DFT results

rock-salt ZnTe
functional: RPA@r²SCAN
relative energy vs. the sphalerite-type polymorph: 337.2 meV atom⁻¹

TaLaSr2O6 (No. 12)
functional: DD-r²SCANH
theoretical E_gap: 6.2 eV

Pt2HfSe5Te (No. 156), -0.8% biaxial strain parallel to (0001)
functional: vdW-DF3-opt2
density of states N(E) averaged over approximately E_F ± 0.2 eV: 0.214 states/eV per atom
ΔE vs. the undeformed cell: 1.375 meV atom⁻¹
mean biaxial stress (tension positive): -1.138 GPa

Ge2Nb2O7 (No. 12)
functional: MACE-MPA-0 (machine-learned potential)
remark: without LO-TO splitting
top zone-centre optical mode: 715 1/cm

ordered Sn0.25Ge0.75S (No. 6)
functional: rVV10
volume: 23 A^3/atom

CrCuO2 (No. 63), pressurized to 1.5 GPa
functional: DFT (PBEsol)
highest zone-center phonon frequency of the computed cell: 726.1 1/cm
largest local magnetic moment (spin contribution): 2.374 Bohr magnetons
lab value: CrCuO2 (R-3m): ordered moment 2.8 μB (for Cr, give or take 0.2, the largest moment of an elliptical helix, at 5 K, by neutron diffraction, on a single crystal)

AgI (No. 67)
functional: rVV10
remark: doubtful
length of lattice vector b: 6.656 Å

Al7As5Sb2 (No. 160), pressurized to 1.5 GPa
functional: DFT (PBEsol)
lowest Γ-point phonon frequency excluding acoustic modes (imaginary reported as negative): 33.19 1/cm

InRbO2 (No. 166), uniaxial ε_[0001] = +3%, ε_⊥ = 0
functional: DFT (PBEsol)
ΔE vs. the undeformed cell: 6.473 meV atom⁻¹
uniaxial stress (tension positive): 4.816 GPa

SrGaN (P4/nmm), -3% uniaxial strain along [100]
functional: DFT (PBEsol)
theoretical E_gap: 0.0 eV

ZrHf2Mg2 (No. 139)
functional: rev-vdW-DF2
remark: doubtful: it includes the strain energy of another functional's geometry
E_form: 0.0 eV atom⁻¹

AgHf (No. 51)
functional: vdW-DF-cx
E_form: 0.0 eV atom⁻¹

A15 Nb3Te
functional: HSEsol+SOC
theoretical E_gap: 0.0 eV
lab value: band gap 0 eV (A15, a metal, no gap)

In2SSe2 (Cm)
functional: PET-OMAD-S (machine-learned potential)
E_form: -0.5 eV atom⁻¹

ordered AlP0.5Sb0.5 (No. 160), under uniaxial strain of +0.75% in the [0001] direction
functional: DFT (PBEsol)
volume: 25 A^3/atom

Zn2LaBaSi2 (No. 164), +2% (0001) biaxial strain, out-of-plane dimension fixed
functional: HSE06 hybrid DFT
lowest Γ-point phonon frequency excluding acoustic modes (imaginary reported as negative): 69.09 1/cm

Ni3FeB2 (No. 42)
functional: r2SCAN meta-GGA
remark: not the ground state
lowest Γ-point phonon frequency excluding acoustic modes (imaginary reported as negative): 118.0 1/cm

L12 SnNi3
functional: TPSS
density of states N(E) averaged over approximately E_F ± 0.2 eV: 0.694 states/eV per atom
average Fermi velocity: 1.511 10⁵ m/s

AuYTe2 (No. 166)
functional: HSE06 hybrid DFT
lowest Γ-point phonon frequency excluding acoustic modes (imaginary reported as negative): 45.28 1/cm

Hf3N (P6322)
functional: r2SCAN meta-GGA
remark: without LO-TO splitting
top zone-centre optical mode: 528 1/cm

GaNi2Pd (No. 123)
functional: HSEsol
volume: 12 A^3/atom

Ba4ClF7 (No. 6)
functional: HSE06 hybrid DFT
electron effective mass m*: 0.50 m0

Al2GaInN3Sb (No. 6)
functional: DFT (PBEsol)
volume: 17 A^3/atom

SrCa2Sb2 (P-3m1), on the lattice of SrCa2As2
functional: HSE06 hybrid DFT
theoretical lowest direct band-gap energy E_dir: 2.308 eV